First-principles data

An O atom (in C5H7O2; bonded to C, and to 2 Hf of the surface) of reacted acetylacetone (enol) (split into C5H7O2 (on Hf) and H (on O)) on bare monoclinic HfO2(001) (coverage 0.95 per nm²) was studied in r2SCAN ΔSCF on r2SCAN+rVV10 geometries (remark: not checked against measurements; the surface is metastable, as it has a lower form; other products may be lower), where its ΔEB(O 1s) vs. C-bound O in Hacac(g) equals 1.04 eV, its initial-state part of the O 1s shift (relative to O bonded to C in gaseous Hacac) equals 2.42 eV and its final-state (screening) part of the O 1s shift (relative to O bonded to C in gaseous Hacac) equals -1.38 eV.
An O atom (neighbours Ga at 1.79 Å (which has 3 O), Zn at 1.91 Å (4 O), Zn at 1.94 Å (4 O); 3.23 Å from the defect) at an O vacancy (charge +1; the missing O was bonded to 1 Ga and 2 Zn; nearest metals Ga at 1.6 Å, Zn at 1.7 Å, Zn at 2.6 Å, Ga at 3.0 Å and Zn at 3.7 Å) in non-crystalline In–Ga–Zn oxide with [In]:[Ga]:[Zn] = 1:3:6 was studied in HSE06 on r2SCAN geometries (remark: not checked against measurements; a learned potential made the glass; this form is never the stable one in HSE06), where its isotropic hyperfine interaction constant of the ¹⁷O nucleus equals -19.3 MHz, its smallest-magnitude principal value of the ¹⁷O hyperfine tensor equals -6.5 MHz, its principal value of A(¹⁷O) with the second-largest magnitude equals -7.0 MHz and its largest-magnitude principal component of the oxygen-17 hyperfine interaction equals -44.6 MHz.
A C-site vacancy in 4H-SiC (P6₃mc) (4H polytype, charge +1, spin 1/2, on the quasi-cubic site of C, about Cs symmetry, nucleus: Si with 4 C at 1.88 to 1.90 Å, 3.03 Å from the atom with the most spin, mean of 2 alike) was studied in r2SCAN on HSE06 geometries (remark: the isotropic part lacks core polarization), where its isotropic hyperfine interaction with the ²⁹Si nucleus equals -16.1 MHz and its silicon-29 dipolar hyperfine coupling constant (A∥ − A_iso)/2 equals -1.76 MHz.
Within r2SCAN-D4//ωB97X-D3(BJ), F atom elimination from GeFI₃ upon gas-phase electron capture to leave the GeI₃⁻ anion (remark: not checked against measurements) is found to have a 0 K thermochemical threshold energy of 1.05 eV.
Within r²SCAN, an O vacancy with added F near the interface of amorphous HfO2 on amorphous SiO2 (0.3 Å into the amorphous HfO2 from interface 1) (remark: one site in one model; a metastable level in HSE06; its depth differs with its charge; the same calculation in HSE06 missed its lab check) is found to have a +1/0 trap level above the valence band edge of amorphous HfO₂ of 4.03 eV.
Within r2SCAN on HSE06 geometries, P incorporated on the Ge sublattice adjacent to a Si-site vacancy in zinc blende Si₀.₅Ge₀.₅ (F4̄3m) (an ordered alloy, charge 0, spin 1/2, about Cs symmetry, nucleus: Ge with 4 Si at 2.40 to 2.41 Å, 3.99 Å from the atom with the most spin, mean of 2 alike) (remark: the isotropic part lacks core polarization) is found to have an isotropic hyperfine coupling A_iso of the ⁷³Ge nucleus of -11.5 MHz and a ⁷³Ge anisotropic hf coupling A_aniso (A∥ = A_iso + 2A_aniso) of -2.29 MHz.
Within r²SCAN, an interstitial K atom in α-quartz SiO₂ (net magnetization 1 μB (q = 0), 0 μB (q = -1), metastable geometry for q = 0) (remark: one charge is never the lowest (negative U); this method missed its lab check) is found to have a (0/1−) acceptor level above the valence band of 4.64 eV and a (0/1−) acceptor level below the conduction band of 1.97 eV.
Within rev-vdW-DF2 on r2SCAN+rVV10 geometries, one ruthenium atom on an unsupported, defect-free monolayer of InSe (remark: the same calculation in r2SCAN+rVV10 missed its lab check) is found to have an adsorption energy at the most stable site, relative to the isolated atom (positive = bound) of 5.00 eV.
a free-standing (011) film of 8 cation layers cut from polar orthorhombic (Pca21) ZrO2 (polar axis c, 1×2 cell, with 1 × (F⁻ added on the positive face and O replaced by F on the negative face) per 76 Å² cell) was studied in r2SCAN+rVV10 (remark: not checked against measurements; includes the effect of the field from its faces' net charge; it may have no barrier to the lower form; only metastable), where its excess normal force per unit width per face along the 5.27 Å cell edge (positive in tension) equals 0.34 N/m, its surface excess stress per side of the slab, at right angles to the 5.27 Å cell axis (negative if compressive) equals 4.14 N/m and its excess shear stress per face along the 5.27 Å cell edge (absolute value) equals 0.48 N/m.
Within HSE, As incorporated on the O sublattice in beta-Ga₂O₃ (O site surrounded by 4 Ga atoms averaging 2.01 Å away, m_tot(q = +5) = 0 μB, m_tot(q = +4) = 1 μB) (remark: it has rearranged away from the named sites; the same atoms are lower as another defect; one charge is never the lowest (negative U); an unsure charge correction; the host also self-traps holes; such energies were too low in their lab check) is found to have an Eem^vert (h⁺ capture, initial q = +4) of 0.47 eV.
the aqueous oxidation of the Ge-H bond of Ge(GeH3)2F-H (a cluster model of germanium) by HO2⁻ (3 further explicit waters, etchant at 1 mol/L, multistep oxidation) was studied in PBE0-D3(BJ)/SMD//B3LYP-D4 (remark: this method missed its lab check; the change with temperature is unreliable; ωB97M-V's barriers for Ge and SiGe are far above those from measured etch rates), where its log10 of the Eyring rate constant per bond (s⁻¹) at 80 °C and 1 M etchant equals -2.0.
Within r2SCAN+rVV10, the reaction O-H* + Ta(NMe2)5 → O-Ta(NMe2)4* + HNMe2 (first ligand exchange) on hydroxylated α-Al₂O₃(0001) surface (15.3 bridging OH nm⁻²) (lateral cell area of 1.37 nm²) is found to have a d(H–N) at the TS (bond formed) of 1.29 Å, a d(Ta–O) at the TS (bond formed) of 2.30 Å, a TS bond length of the O–H bond that is cleaved of 1.22 Å, a TS bond length of the Ta–N bond that is cleaved of 2.30 Å and a lower bound on ν_imag at the transition state of 721 cm-1.
H-covered AlN(101̄0) at a coverage of 8.6 H atoms/nm², starting from the clean surface (A = 0.93 nm² per surface cell) was studied in RPBE//r2SCAN+rVV10, where its vacuum-level shift ΔE_vac from the unmodified surface, with the slab-interior potential as reference equals 0.81 eV.
HfOsP (P-62m) was studied in r²SCAN, where its a-axis length equals 6.383 Å and its lattice parameter c equals 3.834 Å. Experiment gives it a = 6.417, c = 3.792 Å (powder X-ray diffraction).
Within GGA-PBEsol, Au_6/W₂N(001), tetragonal β-Mo₂N prototype, unterminated (without surface reaction) (remark: the same calculation in r2SCAN+rVV10 missed its lab check; the surface is metastable, as it has a lower form; the flat form isn't level) is found to have an energy of the heaped or upright form less the flat-lying form of 1.71 eV.
Within rev-vdW-DF2, AlH₃Cl/Al₃Ta(110) (Al-terminated) is found to have a shortest Al-Al bond length at the adsorbate/surface interface of 2.69 Å, a nearest-neighbour Al_ads–Ta_surf distance of 2.72 Å, a nearest-neighbour Cl_ads–Al_surf distance of 2.46 Å, a nearest-neighbour H_ads–Al_surf distance of 1.74 Å, a r(Al–Cl) within the adsorbate of 2.33 Å and a longest aluminum-hydrogen bond length in the adsorbate of 1.87 Å.
Within CCSD(T)//PBE0-D3(BJ), the gas-phase reaction PtBr2 → PtBr + Br (remark: not checked against measurements; spin-orbit coupling is treated only roughly; the program warned about an electronic state) is found to have a bond dissociation enthalpy, ΔH_298 of 284.2 kJ/mol.
Ru(EtCp)(dmpd) adsorbed on Ru(0001) precovered with 5.0 O per nm² (1.59 nm² cell, dmpd: 2,4-dimethylpentadienyl) was studied in RPBE//rev-vdW-DF2 (remark: the same calculation in rev-vdW-DF2 missed its lab check on clean surfaces), where its adsorption energy E_ads (negative = bound) equals 0.39 eV and its adsorption energy penalty vs. the clean surface (positive = weaker binding) equals -0.24 eV.
Within optB88-vdW//r2SCAN+rVV10, the reaction MoO2Cl2 → MoOCl2* + O* at a full inhibitor layer of acetylacetone (enol) (bound by Hacac → C5H7O2* + ½ H2; 2.7 per nm²), less one molecule per cell, on bare Co(0001) surface (slab cell with a surface area of 1.47 nm²) (remark: not checked against measurements; from a constrained structure, not a true saddle) is found to have a transition-state level, with the zero of energy at the separated reactants of -1.63 eV, an activation energy Ea referenced to the adsorbed state of 0.50 eV and an increase in TS energy caused by the inhibitor, relative to the uninhibited surface, each at its best site of -0.12 eV.
the gas-phase dissociative ionization e⁻ + c-C4H7F → C4H7⁺ (SMILES [CH]1CCC1) + F + 2 e⁻ (parent molecule: fluorocyclobutane) was studied in PBE0-D3(BJ)//ωB97X-D3(BJ), where its 0 K thermochemical threshold energy equals 11.80 eV.
The reaction Ru(EtCp)* + H2 → RuH(EtCp)* + H* (with that H on an atom that held the fragment) on amorphous Si3N4 with 4.3 NH2 and 4.3 NH per nm², carrying the product of N-H* + Ru(EtCp)(dmpd) → N-Ru(EtCp)* + Hdmpd (1.16 nm² periodic slab, gas held at 10 Pa) was studied in transition-state theory on HSE06-D3(BJ)//r2SCAN+rVV10 (remark: not checked against measurements; a higher saddle may lie on the way; an unconfirmed saddle; from a constrained structure, not a true saddle; its edge-sharing tetrahedra may be unusually reactive; one patch of a glass that a learned potential made; the precursor's own reaction is doubtful; the reference surface relaxed to a lower form; the slab has a lower form), where its common logarithm of the rate coefficient for the reverse process (per second) at 250 °C equals 5.6.
an O-vacancy defect with H and F added, near the a-Al₂O₃/a-InGaZnO₄ heterointerface (0.4 Å deep in a-Al₂O₃, measured from interface 2) was studied in r²SCAN (remark: one site in one model; one charge is only metastable; includes a wider rearrangement of the stack; the same calculation in HSE06 missed its lab check), where its +2/+1 trap level above the valence band edge of amorphous InGaZnO₄ equals 2.42 eV, its +2/0 trap level above the valence band edge of amorphous InGaZnO₄ equals 1.99 eV and its +1/0 trap level above the valence band edge of amorphous InGaZnO₄ equals 1.57 eV.
Within LDA, ZnO (wurtzite), Mg content 33.3% of cation sites ((0001) layer biaxially strained by +2%, one quasi-random Zn₃₂Mg₁₆O₄₈ structure, one polar domain) (remark: not checked against measurements) is found to have a 33 component of the piezoelectric stress tensor e of 1.88 C/m2, a 31 component of the piezoelectric stress tensor e of -0.59 C/m2, a 15 component of the piezoelectric stress tensor e of -0.41 C/m2 and an e31,f of -1.92 C/m2.
Within transition-state theory on r2SCAN+rVV10 (no better than guessing on published processes), the initial uptake of tetrakis(dimethylamido)hafnium after the inhibitor butanal (100 Pa; a layer with a one-molecule gap in each cell wherever it stays) on clean W(110) vs. AlN(0001) with 75% of the top-layer Al atoms capped by NH₂ and the other 25% by NH₃ (precursor pressure at the surface 10 Pa) (remark: this method missed its lab check on sticking probabilities; first steps on ideal surfaces, not a film's selectivity; the limits are for a further step that takes 1 s or no time; this approach missed its lab check on selectivity; uptake on AlN is rough; uptake on W(110) may be too high) is found to have a lower limit of the common logarithm of the W(110)-to-AlN uptake-rate ratio at 150 °C of 4.1, a lower limit of the common logarithm of the W(110)-to-AlN uptake-rate ratio at 250 °C of 2.8, a lower limit of the common logarithm of the W(110)-to-AlN uptake-rate ratio at 350 °C of 2.0, an upper limit of log10 of the uptake rate on W(110) over that on AlN at 150 °C of 7.0, an upper limit of log10 of the uptake rate on W(110) over that on AlN at 250 °C of 5.2 and an upper limit of log10 of the uptake rate on W(110) over that on AlN at 350 °C of 3.9.
The reaction [C5H7O2]* + Hf(NMe2)4 → NMe2* + [C5H7O2]Hf(NMe2)3* (Hf(NMe2)4 = tetrakis(dimethylamido)hafnium) at a full inhibitor layer of acetylacetone (enol) (bound by Hacac + OH* → C5H7O2* + H2O; 2.8 per nm²) on OH-covered wurtzite CoO(0001) (5.7 bridging OH/nm²) as a model for the native oxide on Co (1.40 nm² periodic slab, gas held at 10 Pa) was studied in transition-state theory on rev-vdW-DF2//r2SCAN+rVV10 (remark: not checked against measurements; a higher saddle may lie on the way; a surface atom is drawn up, over an unknown barrier; an unconfirmed saddle; other bonds change too; this method nearly closes the oxide's gap; with estimated vibrations), where its log10 of the net rate per site in s⁻¹ at 150 °C, ignoring competing reactions equals -39.2, its log10 of the net rate per site in s⁻¹ at 250 °C, ignoring competing reactions equals -32.8 and its log10 of the net rate per site in s⁻¹ at 350 °C, ignoring competing reactions equals -28.4.
Within HSE06 on r2SCAN geometries, a Zn atom (neighbours O at 1.88, 1.95 and 1.96 Å; H at 1.73 Å; nearest metal Zn at 2.89 Å; 1.73 Å from the defect) at an O vacancy holding one H (charge 0; as H on metal; the missing O was bonded to 3 In; nearest metals In at 1.9 Å, In at 2.1 Å, In at 2.5 Å, Zn at 2.6 Å and In at 3.6 Å) in amorphous In-Ga-Zn oxide (In:Ga:Zn = 3:1:1) (remark: not checked against measurements; a learned potential made the glass; the isotropic part lacks core polarization; this form is never the stable one in HSE06) is found to have an isotropic part of the ⁶⁷Zn hyperfine interaction of 8.8 MHz, a principal ⁶⁷Zn hyperfine coupling constant of smallest magnitude of 6.8 MHz, an intermediate-magnitude principal value of the ⁶⁷Zn hyperfine tensor of 7.9 MHz and a ⁶⁷Zn hyperfine coupling Azz (largest-magnitude principal value) of 11.8 MHz.
Within r²SCAN, one added water molecule (whole or as two hydroxyls) in amorphous In-Ga oxide (In:Ga = 1:1) (at a site beside a void where it rests at charge 0 as two hydroxyls, with O bonded to In at 2.13 Å, In at 2.21 Å, and O bonded to In at 2.13 Å, In at 2.14 Å) (remark: a learned potential made the glass; not checked against measurements, and a related check on crystals missed; one site in one model) is found to have an energy of the dissociated state (two OH groups) relative to the molecular state of -0.53 eV.
A neutral Si atom on In's site in bare InN(101̄0) surface (lateral cell area of 1.61 nm²) was studied in RPBE//r2SCAN+rVV10 (remark: r2SCAN+rVV10 missed its lab check), where its ΔE_seg from layer 6 to the surface layer, negative when the atom prefers the surface layer equals -0.14 eV, its subsurface segregation energy from layer 6 to layer 2, negative if favored equals -0.87 eV, its segregation energy from the 6th to the 3rd atomic layer, negative if favorable equals -0.06 eV and its E(layer 4) − E(layer 6) equals -0.15 eV.
Within rev-vdW-DF2, inward Si diffusion at Ta(110) (1.6 Si atoms/nm², from its most stable site on the surface to that 2.15 to 4.3 Å deep) (remark: not checked against measurements; the saddle leads to a state with a displaced host atom) is found to have an overall classical barrier height (ZPE excluded) of 4.28 eV, a ΔE_ZPE (transition state minus initial state) of 0.01 eV and a rate prefactor ν at 300 °C of 2.4e+12 s⁻¹.
A Ga atom (bonded to 5 O; 3.71 Å from the defect) at an O vacancy (charge 0; the missing O was bonded to 1 In and 3 Zn; nearest metals Zn at 1.5 Å, Zn at 1.7 Å, Zn at 1.8 Å, In at 2.3 Å and Zn at 3.3 Å) in non-crystalline In–Ga–Zn oxide with [In]:[Ga]:[Zn] = 1:1:4 was studied in r²SCAN (remark: such values missed their lab check; a learned potential made the glass), where its ⁷¹Ga C_Q equals -13.3 MHz and its asymmetry ηQ of the quadrupole coupling tensor equals 0.59.
IrHCl₂* → IrCl₂* + H* on Ir(111) was studied in optB88-vdW//rev-vdW-DF2 (remark: this method puts whole depositions too far uphill; a bond is so stretched that an adsorbate may be little more than its pieces), where its ΔrE for separately adsorbed species equals 0.10 eV.
the RP-type layered perovskite Sr₄Ti₃O₁₀ ((001) film at -2% biaxial strain, space group Cmce) was studied in r2SCAN+rVV10 (remark: not checked against measurements), where its effective co-ordination number of titanium equals 5.9, its greatest distance of any Ti atom from its ideal site equals 0.04 Å and its greatest distance of any O atom from its ideal site equals 0.25 Å.